Task: estimate the DFT (PBE) result for epsilon-Ti₂N (space group #136).
Answer: a-axis lattice constant 4.955 Å, length of lattice vector c 3.035 Å, theoretical density 4.892 g/cm3, mean nearest-neighbour distance 2.080 Å and closest atom–atom distance 2.080 Å
As measured, it has a = 4.945, c = 3.034 Å (database) and a density of 4.913 g/cm³ (X-ray density).